formula & space group & system & theory & calculated bandgap [eV] & experimental value \\
\hline
rhombohedral LaIr$_2$PdAl$_4$(10$\bar{1}$0) & No. 166 & 3.7 Å film & r2SCAN & 0.00 & - \\
Li4Ti4Pt4AlGa3 & I4mm & - & HSE06 & 0.00 & - \\
monoclinic TiSiO$_4$(0 0 1) & No. 14 & 9.5 Å film & HSE06 & 3.78 & - \\
tetragonal ZrTi$_4$ & No. 87 & - & optB88-vdW & 0.00 & - \\
monoclinic NaZnCdInS$_4$ & No. 8 & - & DD-r2SCANH & 2.85 & - \\
orthorhombic Fe$_5$As & No. 65 & - & HSE06 & 0.00 & - \\
CoPd & - & (0001) film, about 8 Å thick ({111} on the underlying cubic axes), with Ag for the outermost Pd & r2SCAN & 0.00 & - \\
trigonal Mg$_2$Ag$_3$In(10$\bar{1}$0) & No. 164 & 16.2 Å film & vdW-DF3-opt1 & 0.00 & - \\
rhombohedral Mg$_4$NiAu$_2$(10$\bar{1}$0) & No. 166 & 6.4 Å film & HSE06 & 0.00 & - \\
tetragonal SrRhGa$_3$(1 0 0) & No. 107 & 10.8 Å film & HSEsol & 0.00 & - \\
orthorhombic InAlAsSb(1 0 0) & No. 31 & 6.5 Å film & HSE06 & 1.41 & - \\
Cd4ZnS4Te & I-4m2 & (100) surface, 6.2 Å film & BEEF-vdW & 1.06 & - \\
monoclinic Rh$_2$P$_2$SeS & No. 4 & - & HSE06 & 2.04 & - \\
TiCu2 & P63/mmc & - & HSE12 & 0.00 & - \\
rhombohedral NiCu(10$\bar{1}$1) & No. 166 & 8.5 Å film & HSE06 & 0.00 & - \\
tetragonal Fe$_2$Co$_3$Pt$_5$ & No. 123 & - & HSE12 & 0.00 & - \\
tetragonal ZrTiCu(1 0 0) & No. 129 & 6.1 Å film & PBEsol & 0.00 & - \\
monoclinic CdSnO$_3$ & No. 11 & - & r2SCAN & 1.40 & CdSnO3 (Pnma): band gap 3.0 eV (powder) \\
tetragonal Pb$_2$SSe(0 0 1) & No. 141 & 9.0 Å film & PBEsol & 0.58 & bulk PbS0.5Se0.5 (alloy, Fm-3m): band gap 0.33 eV (300 K) \\
monoclinic FrCdI$_3$ & No. 12 & - & HSE06 & 3.85 & - \\
B-type Lu$_2$O$_3$(1 0 0) & - & 17.9 Å film & HSE06 & 4.80 & bulk Lu2O3 (cubic, Ia-3): band gap 5.8 eV \\
Zr$_3$Mn$_3$Ge$_2$Si & - & slab model of the (10$\bar{1}$0) surface, about 11 Å thick (on the ordered crystal's own axes) & PBEsol+DMFT & 0.00 & - \\
orthorhombic LiCN(1 1 0) & No. 62 & 10.1 Å film & HSE12 & 7.58 & - \\
orthorhombic Hf$_3$ZrN$_4$O$_2$ & No. 38 & - & mTASK & 2.84 & - \\